When the neutral Te vacancy (VTe) (site 1 of 3) in ordered WS1.25Te0.75 (space group Pm) (24-site supercell, all Δμ = 0 relative to the elemental phases) is calculated with PBE+D3(BJ), the formation energy E_f is 2.2 eV. When InCuS2(11-20) (space group P3m1) (5.9 Å slab) is calculated with PBE+D3(BJ), the E_vac − E_CBM is 4.6 eV. In experiments on InCuS2 (chalcopyrite, I-42d), the electron affinity is 4.04 eV. We ran PBEsol on ordered In0.5Al0.5N(11-20) (space group P3m1) (8.3 Å slab) and found that its γ_surf is 1.5 J/m^2. When ScInCu2O4(11-20) (space group P-3m1) (6.5 Å slab) is calculated with HSE06, the E_vac − E_CBM is 3.3 eV. When SnHfO4(100) (space group Cmmm) (6.8 Å slab) is calculated with PBEsol, the γ_surf is 0.9 J/m^2. We ran HSE06@PBE on a sheet of In2SeS (space group P63mc) (2 layers) (remark: doubtful) and found that its E_vac − E_CBM is 4.6 eV. When ordered LiTa0.5Nb0.5O3 (space group R3) is calculated with RPBE (remark: doubtful: it includes the strain energy of another functional's geometry), the energy of mixing ΔE_mix (reference states: LiNbO3 and LiTaO3, both in space group R3c) is 2.498 meV per atom. We ran rev-vdW-DF2 on As substituting for Se (site 2 of 4) in TaMo3S4Se4 (space group P3m1) (8.33% As) (remark: doubtful: the average over energy may be far from the value at the Fermi level itself, and can even change the other way) and found that its D(E) averaged from about 0.4 eV below to about 0.4 eV above EF is 0.319 states/eV per atom. We ran PBE on Ru2Co7Rh3 (space group P321) (remark: doubtful: it includes the strain energy of another functional's geometry) and found that its ΔHf is 0.1 eV per atom. We ran PBEsol on a N substitutional on O (NO) (next to 3 Al) in Al4SnZnO8 (space group C2/m) (6.25% N-doped) and found that its unit-cell parameter a is 10.11 Å, its unit-cell edge length b is 5.971 Å, its c-axis lattice parameter is 5.817 Å, its ⟨dNN⟩ (dopant site, 3-fold coordination) is 1.923 Å and its relative change in volume per atom is -1.169 %. We ran PBE on Sn2SiGe3 (space group P3m1) and found that its unit-cell parameter a is 4.250 Å and its c-axis lattice parameter is 10.43 Å. We ran PBE+D3(BJ) on ZrCl4 (space group P2/c) (remark: doubtful) and found that its atomic volume is 28 A^3/atom. When ZrCl4 (P2/c) is measured, the volume is 27.82 Å³/atom (diffraction). We ran PET-OMat-S+D3(BJ) (machine-learned potential) on InGaAlP3 (space group Cm) and found that its ΔHf is -0.4 eV per atom. When neutral antisite Sn on the Si sublattice (SnSi) (site 1 of 4) in ordered Sn0.125Si0.875 (space group P-4m2) (32-atom host supercell, Si-rich regime) is calculated with optB86b-vdW (remark: doubtful: it includes the strain energy of another functional's geometry), the formation energy E_f is -0.2 eV. When ZnGeO3 ilmenite(11-20) (10.0 Å slab) is calculated with LDA (remark: doubtful: the cells may differ in a second way, such as a distortion that only some of them made, so their differences needn't come from the stated change), the calculated lowest direct bandgap is 1.754 eV. We ran PBE on a Fe substitutional on Si (FeSi) in ordered Ge0.5Si0.5O2 (space group C2221) (1-in-4 replacement) (remark: doubtful: it includes the strain energy of another functional's geometry) and found that its substitution energy E_sub is 5.6 eV. We ran r²SCAN on ScZr2N3 (space group Immm) (remark: doubtful: it includes the strain energy of another functional's geometry) and found that its ΔHf is -2.1 eV per atom. When the (110) surface of NaC (space group I41/acd) (7.1 Å film) is calculated with PBE0@PBE, the ionization potential is 6.3 eV. When PbAu2Ca2 (space group P4/mbm) is calculated with LDA (remark: doubtful: it includes the strain energy of another functional's geometry), the ΔHf is -0.7 eV per atom. We ran rev-vdW-DF2 on MgSnGe4O6 (space group Pmm2) (remark: doubtful: it includes the strain energy of another functional's geometry) and found that its energy of mixing ΔE_mix (reference states: MgSn5O6 and MgGe5O6, both in space group Pmm2) is 1.355 meV per atom. When HfGeO4 (space group I41/a) is calculated with PBE, the atomic volume is 10 A^3/atom. Experiment gives it a volume of 10.34 Å³/atom (diffraction). When CaFCl (space group P63/mmc) is calculated with revPBE (remark: doubtful: it includes the strain energy of another functional's geometry), the ΔHf is -3.0 eV per atom. We ran r²SCAN on P substituting for C in HfNbC2 (space group P3m1) (1 in 18) and found that its D(E) averaged from about 0.4 eV below to about 0.4 eV above EF is 0.336 states/eV per atom. We ran HSEsol on ordered K0.5Na1.5Te (space group P-4m2) and found that its calculated energy band gap is 2.7 eV.